Simulation summary

* BeRh2O4 (Pnma): r2SCANh theoretical smallest direct gap 2.42 eV, ρ 6.91 g/cm3, decomposition energy (negative if stable) -33 meV atom⁻¹
* platinum diiodide (Im-3m), spin-paired calculation: r2SCAN+rVV10 theoretical smallest direct gap 0.13 eV
* Li6CdGe3Te2S8 (C2): hybrid DFT (HSE06) theoretical smallest direct gap 3.10 eV, theoretical band-gap energy (incl. SOC) 3.02 eV
* PbSnTe2 (P4/mmm): hybrid DFT (HSE06) theoretical smallest direct gap 0.28 eV
* TlRhO2(OH)2 (Pc): hybrid DFT (HSE06) theoretical smallest direct gap 2.09 eV
* Zn3WN4 (P-43m): hybrid DFT (HSE06) theoretical smallest direct gap 3.64 eV, ρ 7.40 g/cm3
* Y4Al2O9 (P21/c): HSEsol theoretical smallest direct gap 6.02 eV, ρ 4.63 g/cm3, decomposition energy (negative if stable) 39 meV atom⁻¹; vs lab value: density 4.497 g/cm³ (ceramic, 99.5% dense, spark plasma sintered at 1800 C, Archimedes)
* Na(HNO3)3(NO3) (R3): hybrid DFT (HSE06) theoretical smallest direct gap 5.27 eV
* RbNaAgSbSe4 (I-4): hybrid DFT (HSE06) theoretical smallest direct gap 1.97 eV
* AgTiTaO5 (P-1): hybrid DFT (HSE06) theoretical smallest direct gap 4.05 eV, theoretical band-gap energy (incl. SOC) 3.62 eV, ρ 5.75 g/cm3, decomposition energy (negative if stable) 12 meV atom⁻¹
* RbInW2O8 (P2/c): hybrid DFT (HSE06) theoretical smallest direct gap 4.79 eV
* RHO-type zeolite silicon dioxide: hybrid DFT (HSE06) theoretical smallest direct gap 7.58 eV; vs lab value: SiO2 (P42/mnm): optical gap 8.75 eV (single crystal, 290 K, optical absorption threshold)
* Ti(CN2)2 (Pn-3m): hybrid DFT (HSE06) theoretical smallest direct gap 2.72 eV
* BiScO4 (P-1): hybrid DFT (HSE06) theoretical smallest direct gap 2.13 eV
* bismuth selenide chloride (Pnma): hybrid DFT (HSE06) theoretical smallest direct gap 2.43 eV
* KTaSiO5 (C2/c): hybrid DFT (HSE06) theoretical smallest direct gap 5.18 eV
* Mg2HfS4 (Cmmm): hybrid DFT (HSE06) theoretical smallest direct gap 2.43 eV, theoretical band-gap energy (incl. SOC) 2.37 eV
* Be4ZrN4 (P4/nbm): hybrid DFT (HSE06) theoretical smallest direct gap 2.62 eV
* MgTh2O2Te3 (I4/mmm): hybrid DFT (HSE06) theoretical smallest direct gap 0.60 eV, theoretical band-gap energy (incl. SOC) 0.39 eV
* Ra2PbO4 (I4/mmm): hybrid DFT (HSE06) theoretical smallest direct gap 3.00 eV, theoretical band-gap energy (incl. SOC) 2.24 eV, ρ 9.27 g/cm3, decomposition energy (negative if stable) -36 meV atom⁻¹
* Lu2WO6 (P2/c): r2SCANh theoretical smallest direct gap 4.49 eV, theoretical band-gap energy (incl. SOC) 4.39 eV, ρ 9.79 g/cm3, decomposition energy (negative if stable) -49 meV atom⁻¹
* CuVMoO5(TeO3) (P21/c): hybrid DFT (HSE06) theoretical smallest direct gap 2.40 eV
* RhTi3V4S14 (P3): hybrid DFT (HSE06) theoretical smallest direct gap 0.70 eV
* LiSrGaO3 (Cc): hybrid DFT (HSE06) theoretical smallest direct gap 4.91 eV, theoretical band-gap energy (incl. SOC) 4.77 eV
* Ba4SiN4 (P-43n): hybrid DFT (HSE06) theoretical smallest direct gap 2.23 eV, theoretical band-gap energy (incl. SOC) 2.22 eV
* Pb2ZrO6 (P42/mnm): hybrid DFT (HSE06) theoretical smallest direct gap 2.26 eV, theoretical band-gap energy (incl. SOC) 2.30 eV
* KTaN2 (R3): hybrid DFT (HSE06) theoretical smallest direct gap 2.84 eV; vs lab value: KTaN2 (Pbca): band gap 2.5 eV (powder, diffuse reflectance)
* alpha-terbium sesquisulfide: DFT (r2SCAN) (remark: 4f levels left out) theoretical smallest direct gap 0.88 eV
* Cd2Zn3I8 (P21/m): r2SCANh theoretical smallest direct gap 3.30 eV, ρ 4.70 g/cm3, decomposition energy (negative if stable) 21 meV atom⁻¹
* Mn2TiO5 (C2/c): hybrid DFT (HSE06) theoretical smallest direct gap 2.48 eV, ρ 4.68 g/cm3, decomposition energy (negative if stable) 80 meV atom⁻¹
* PrClF2 (Pnma): hybrid DFT (HSE06) (remark: 4f levels left out) theoretical smallest direct gap 6.42 eV
* LiSrYMg3N4 (P3m1): hybrid DFT (HSE06) theoretical smallest direct gap 2.88 eV, theoretical band-gap energy (incl. SOC) 2.60 eV